ThFe3 (space group R-3m); PBEsol+U; D(E) averaged from about 0.4 eV below to about 0.4 eV above E_F 1.230 states/eV per atom; near-E_F spin polarization -40.31 %; max. atomic spin moment m_s 2.192 Bohr magnetons
Ge4STeSe2 (space group Pm); HSEsol; calculated widest DOS gap near the Fermi level E_F 1.137 eV; calculated energy of the lowest unoccupied state relative to the highest occupied state 1.137 eV
MgO, H_i^0, 32-atom simulation cell, Mg-rich chemical potentials; PBE; defect formation energy 3.79 eV
BiSbSe3 (space group R3m), 2D slab, layer count 1; HSE06 (remark: doubtful); electron affinity 4.79 eV
AgAl (space group P-6m2), (11-20) surface, 7.3 Å film; WC (remark: doubtful: it includes the strain energy of another functional's geometry); surface energy σ 1.12 J m⁻²
ordered W0.5Mo0.5(010) surface (space group Cmmm), 4.4 Å thick film; rev-vdW-DF2; surface energy σ 3.22 J m⁻²
epsilon-InSe (space group P-6m2); r²SCAN (remark: doubtful: it includes the strain energy of another functional's geometry); formation energy per atom -0.67 eV atom⁻¹; vs experimental value: InSe (R3m): formation enthalpy -118 kJ/mol (powder, 298 K, standard enthalpy from Barin's thermochemical tables)
TaNbN2 (space group Imm2), (100) surface, 8.9 Å film; PBE; surface energy σ 2.97 J m⁻²
fcc Sn(111) surface, 10.9 Å thick film; PBEsol; mean nearest-neighbour (NN) spacing 3.278 angstrom; vertical distance between the film's topmost and bottommost nuclei 8.112 angstrom; shortest nearest-neighbor distance 3.278 angstrom
MoPBr (space group P63mc), sheet, 2 layers; r2SCAN+D3(BJ)-ATM; cleavage energy E_cl 0.80 J m⁻²
HfTa2C3 (space group P2/m); PBE (remark: doubtful: it includes the strain energy of another functional's geometry); formation energy per atom -0.79 eV atom⁻¹
FeCo3, (001) surface slab, thickness ≈ 8 Å, indexed as {111} in the underlying cubic cell, Cu substituted for the outermost Fe; LDA; net spin moment 1.20 μB per atom
Sn2SeO3 (space group R-3m); r²SCAN; a-axis lattice constant 6.856 angstrom; c 15.13 angstrom
ZrTa4C5 (space group R-3m); rev-vdW-DF2; D(E) averaged from about 0.4 eV below to about 0.4 eV above E_F 0.294 states/eV per atom
hcp Co (space group P63/mmc); PET-OMat-S (machine-learned potential); mean atomic volume 10.8 Å^3/atom; vs experimental value: volume 11.07 Å³/atom (diffraction)
Ni3Cu3Al2(11-20) surface (space group R-3m), 6.1 Å thick film; r2SCAN+rVV10 (remark: doubtful: it includes the strain energy of another functional's geometry); surface energy σ 2.11 J m⁻²